Calculated properties

[GGA-PBE] NiRuSi₄ in P4/mmm, No. 123: bulk modulus K = 157 GPa
[GGA-PBE] alpha-Sn in Fd-3m: bulk modulus K = 36 GPa; vs experiment: bulk modulus 43 GPa (diamond cubic (alpha))
[r²SCAN] Ca₂Rb₅As₃ in I4/mmm, No. 139: bulk modulus K = 21 GPa
[GGA-PBE] MoZr₃N₄ in P6̄m2, No. 187: bulk modulus K = 262 GPa
[GGA-PBE] ordered CuGa₀.₅Al₀.₅O₂ in P6̄m2, No. 187: bulk modulus K = 159 GPa
[PET-MAD-S 1.6 (machine-learned potential)] CsCl-type RuAl: bulk modulus K = 200 GPa; vs experiment: bulk modulus 208 GPa
[PET-OMat-S (machine-learned potential)] NiPtFe₂ in Pmmm, No. 47: bulk modulus K = 177 GPa
[r²SCAN] ordered Ga₀.₅Al₀.₅As₀.₅P₀.₅ in I2₁2₁2₁, No. 24: bulk modulus K = 81 GPa